Formula  Symmetry  System  lab value  Method  Remark  Result
corundum-type Ta2Mg4O9  P-3c1  +1.5% biaxial strain in the (11-20) plane  unstrained Ta2Mg4O9 (P-3c1): volume 10.82 Å³/atom (diffraction)  PET-OMat-S (machine-learned potential)  -  atomic volume 11.3 Å³ per atom
tetragonal TiSi4C5  I-4m2  -  -  r2SCAN  -  E_form -0.28 eV/atom
hexagonal GeO2  -  -  -  LAK  doubtful  mh* (harmonic average over directions) 5.318 mₑ
Cs2O  Pnnm  -  Cs2O (R-3m): formation enthalpy -82.2 kcal/mol  r2SCAN  -  E_form -1.06 eV/atom
trigonal W3NbS4Se4  P3m1  -  -  GFN1-xTB (tight binding)  -  atomic volume 17.7 Å³ per atom
trigonal W4S7Se  P3m1  +2.4% biaxial strain in the (0001) plane  -  GFN1-xTB (tight binding)  -  atomic volume 17.9 Å³ per atom
trigonal Ta5ZrC6  P-3m1  -3% biaxial strain in the (0001) plane  -  PBE  -  lattice constant a 3.096 Å; unit cell dimension c 15.98 Å; ρ 13.38 g/cm^3; ⟨dNN⟩ 2.217 Å; minimum first-shell coordination distance d_min of Ta 2.198 Å; largest Ta–ligand distance in the first coordination shell 2.226 Å
rhombohedral ZnHgSTe  R3m  at 6 GPa  -  PET-MAD-S 1.6 (machine-learned potential)  -  atomic volume 24.7 Å³ per atom